Simulation summary

YbPb (space group P4/mmm); LDA (remark: doubtful: it includes the strain energy of another functional's geometry); E_form -0.6 eV/atom [expt.: formation enthalpy = -116.9 kJ/mol (298 K, Knudsen effusion mass spectrometry)]
Ba2SiO2S2 (space group P21/m); HSE06; E_form -2.4 eV/atom
Sc6Ir3RhCu2 (space group Cm); SevenNet-0 (machine-learned potential); E_form -0.8 eV/atom
ZrPt7Ge2 (space group I4/mmm); MACE-MPA-0 (machine-learned potential); E_form -0.7 eV/atom
Hf2ZrRu3Co3Al3 (space group Imm2); PET-OMat-S (machine-learned potential); E_form -0.7 eV/atom
GeBi2Se4 (space group R-3m); rVV10; E_form -0.3 eV/atom
GeBiSbTe4 (space group Pm), sheet, 1 layer; MS1 (remark: doubtful: it includes the strain energy of another functional's geometry); E_form -0.1 eV/atom
SrYCuS3 (space group P21/m); HSE06; E_form -1.9 eV/atom
Mn5Ga6 (space group Immm); BEEF-vdW (remark: doubtful: it includes the strain energy of another functional's geometry); E_form -0.1 eV/atom
TiSnPtSe6 (space group P312); rVV10; E_form -0.5 eV/atom
HfTi2Se6 (space group P-31m); r²SCAN+rVV10; E_form -1.4 eV/atom
CeRuSi3 (space group I4mm); PET-OMat-S (machine-learned potential); E_form -0.7 eV/atom
RhSbS (space group P213); r²SCAN+rVV10 (remark: doubtful: it includes the strain energy of another functional's geometry); E_form -0.7 eV/atom
HfZrBi (space group Pnma); BLYP (remark: doubtful: it includes the strain energy of another functional's geometry); E_form -0.1 eV/atom
CuCd2GaSe4 (space group Pmn21); HSE06; E_form -0.7 eV/atom
Mg5In (space group Amm2); AM05 (remark: doubtful: it includes the strain energy of another functional's geometry); E_form 0.0 eV/atom